Computed values

Compound; Space group; System; Method; Remark; Result; lab value
Sc2InGaN4; P3m1; +1.6% uniaxial strain along [0001], other dimensions held; evGW0@r2SCAN; -; computed min. direct gap 2.439 eV; -
CaLa2TiO6; R-3; -; LC-ωPBE; -; computed min. direct gap 10.49 eV; -
h-boron nitride; -; biaxially strained by +2.4% in the (0001) plane, cell otherwise fixed; HSE; -; computed min. direct gap 5.791 eV; BN (hexagonal (layered), P63/mmc): smallest direct gap = 6.42 eV (film, 300 K, photocurrent excitation spectroscopy)
K3ClBr2; P-3m1; 0.5 GPa; GGA-PBEsol; -; computed min. direct gap 4.512 eV; -
B2AsSb; P-4m2; +3% shear strain between [100] and [001]; GW (G₀W₀@HSE06); -; computed min. direct gap 1.536 eV; -
HfSSe; P3m1; -; LDA; -; computed min. direct gap 0.885 eV; -
In3Na3SeS5; P31m; 0.5 GPa; HSE; -; computed min. direct gap 2.882 eV; -
TiMgN2; R-3m; (0001)-plane biaxial strain: +3%; mBJ; -; computed min. direct gap 2.045 eV; -
carborundum; P-6m2; ε_[11-20] = +1%, uniaxial; ωB97X; -; computed min. direct gap 7.290 eV; unstrained SiC (3C, F-43m): smallest direct gap = 6.0 eV (298 K)
Li2Cs2SeTe; P4mm; -; HSE; -; "computed min. direct gap 3.194 eV; hole effective mass (harmonic mean over directions) 0.839 m0"; -
Sn2Be2P3Sb; C2; -; LAK; -; computed min. direct gap 1.059 eV; -
AlIn4PAs4; Imm2; +3% uniaxial deformation along [100], cell otherwise fixed; HSE; -; "computed min. direct gap 0.697 eV; strain energy Es 8.265 meV per atom; tension-positive uniaxial stress 3.226 GPa"; -
Sc2AlN3; P-3m1; -1.5% biaxial strain in the (0001) plane; evGW0@PBEsol; -; computed min. direct gap 2.993 eV; -
PbSnZnBeP4; I-4; constrained to the BeZnSnPbAs4 lattice; HSE; -; computed min. direct gap 0.793 eV; -
AlGaSeS; P3m1; (0001)-plane biaxial strain: -1%; evGW0@r2SCAN; -; computed min. direct gap 3.550 eV; -
AuC4N3; Ima2; -; HSE06+D3; -; computed min. direct gap 4.582 eV; -
HgLiFrS2; I-4m2; +2.25% shear deformation between [110] and [001]; GGA-PBEsol; -; computed min. direct gap 1.121 eV; -
SiSn; P-6m2; +1.6% biaxial strain in the (0001) plane, other dimensions held; HSE; -; "computed min. direct gap 0.485 eV; strain energy Es 7.320 meV per atom; average in-plane stress (tensile positive) 2.511 GPa"; -
Al5InAsSb5; P3m1; (11-20)-plane biaxial strain: +3%; PBEsol+D3; doubtful: the gap is so narrow that the bands may be crossed or inverted; computed min. direct gap 0.118 eV; -
Th2N2Se; P-3m1; ε_[1-100] = +2%, uniaxial; PBEsol+SOC; -; computed min. direct gap 1.460 eV; -
Au2KCs3AsP; Pm; (001)-plane biaxial strain: +2%; HSE; -; computed min. direct gap 1.513 eV; -
Mg4SeTe3; P-4m2; -; r²SCAN; -; computed min. direct gap 2.796 eV; -
B4N2AsP; Pm; -; HSE12s; doubtful; computed min. direct gap 1.000 eV; -
GaTlSSe; R3m; -; HSE06+D3(BJ); -; computed min. direct gap 0.768 eV; -